compound & symmetry & case & method & result & expt. \\
\hline
Sc2Si2O7 & P21/c & - & r2SCAN & bulk modulus 160 GPa & - \\
HfTiIr & Imma, #74 & - & r2SCAN & bulk modulus 193 GPa & - \\
Co₄Zn(121) surface & I4/m, #87 & - & r2SCAN & surface energy 2.02 J/m² & - \\
Li₂PtO₂ & Immm, #71 & - & HSE06 & formation energy -1.42 eV per atom & - \\
HfNiSi & Pnma & (210) surface, no spin & r2SCAN & surface energy 2.18 J/m² & - \\
MgInGaS4 & I-4 & - & r2SCAN+rVV10 & bulk modulus 41 GPa & - \\
AcGaN(011̄2) surface & R3̄m, #166 & - & r2SCAN+rVV10 & work function 2.54 eV & - \\
BaMn₂O(PO₄)₂ & C2, #5 & temperature: 300 & HSE06 & share of the heat-carrying phonons' scattering that is by four-phonon collisions at 300 K by the Boltzmann equation in HSE06 8.6 %; free path beyond which half of the heat is carried at 300 K by the Boltzmann equation in HSE06 15.7 nm & - \\
BaSrCu2O4 & P4/mmm & - & r2SCAN+U & shear modulus 69 GPa; Young's modulus 172 GPa & - \\
Sr₃GaP₃ & Cmce, #64 & - & r2SCAN+rVV10 & volume 26.4 Å³ per atom & volume 26.57 Å³/atom (200 K, diffraction) \\
Mg₃V₂O₈ & Cmce, #64 & - & r2SCAN & bulk modulus 120 GPa & - \\
Sc2CoIn & Fm-3m & - & r2SCAN & formation energy -0.38 eV per atom & - \\
CaMg₂N₂ & P3̄m1, #164 & - & evGW0 from r2SCAN & least direct gap by evGW0 3.97 eV & band gap 3.25 eV (powder, optical reflectance) \\
Zn₂GaO₂N(110) surface & Cmc2₁, #36 & - & r2SCAN & surface energy 1.43 J/m² & - \\
beta-GaO(OH) & - & (010) slab & r2SCAN & ionization energy 5.52 eV & - \\
Ba₃BiBO₃ & P6₃/mmc, #194 & - & phonons at Γ and the response to a field (r2SCAN+rVV10) & static permittivity, as AMSET was given it 12.9; polar phonon's effective energy 27 meV & - \\
MnPd₇ & Fm3̄m, #225 & - & r2SCAN, with independent particles & film's extinction coefficient k at 193 nm 1.62; film's refractive index n at 193 nm 0.91 & - \\
mullite-type Bi₂Ga₄O₉ & - & - & r2SCAN & bulk modulus 104 GPa & bulk modulus 102 GPa (synchrotron powder XRD in diamond anvil cell) \\
BaCuSiTe3 & Pc & - & AMSET without the carriers' screening of phonons (r2SCAN's bands fitted to HSE06's, with spin-orbit coupling) & share of polar phonons in the pure crystal's scattering of electrons at 600 K 94 %; ratio of the best axis's peak power factor with electrons at 600 K by AMSET to the worst axis's at that doping 13.6; peak power factor with electrons at 600 K by AMSET along the best axis 9.8 μW/(cm K²); conductivity with 10¹⁹ electrons per cm³ at 600 K by AMSET 7 S/cm; mobility with 10¹⁹ electrons per cm³ at 600 K by AMSET 4 cm²/(V s) & - \\
Y₂OS₂ & P2₁/c, #14 & - & r2SCAN & lattice thermal conductivity along a at 300 K by the Boltzmann equation in r2SCAN 3.52 W/(m K); lattice thermal conductivity along b at 300 K by the Boltzmann equation in r2SCAN 4.57 W/(m K); lattice thermal conductivity along c at 300 K by the Boltzmann equation in r2SCAN 3.79 W/(m K); free path beyond which half of the heat is carried at 300 K by the Boltzmann equation in r2SCAN 35.4 nm; mean lattice thermal conductivity with one isotope of each element at 300 K by the Boltzmann equation in r2SCAN 3.94 W/(m K); share of the heat-carrying phonons' scattering that is by four-phonon collisions at 300 K by the Boltzmann equation in r2SCAN 4.5 % & - \\
Cd₂SiS₄ & I4̄2m, #121 & - & r2SCAN's bands fitted to HSE06's (with spin-orbit coupling) & band gap of the bands used, in HSE06 with spin-orbit coupling 3.29 eV & - \\
FeSiB & Cmcm, #63 & - & r2SCAN & mean linear thermal expansion at 300 K in the full quasi-harmonic approximation by r2SCAN 10.8 10⁻⁶/K; share of the positive part of the expansion at 300 K that modes with a negative Grüneisen parameter cancel, by r2SCAN 2 %; product of Young's modulus and the square of r2SCAN's mean linear expansion at 300 K 24.1 J/(m³ K²) & - \\
inverse perovskite Nd₃InN & - & - & phonons alone in r2SCAN, at 300 K & mean free path of electrons at 300 K in r2SCAN, with any correction for spin-orbit coupling 8.7 nm; phonon-limited resistivity at 300 K 31.17 μΩ cm & - \\
MgSb₂ & I4₁22, #98 & temperature: 600, carriers: electrons, doping: 19 & r2SCAN's bands with HSE06's correction to the gap (with spin-orbit coupling) & theoretical band gap with spin-orbit coupling 1.30 eV & - \\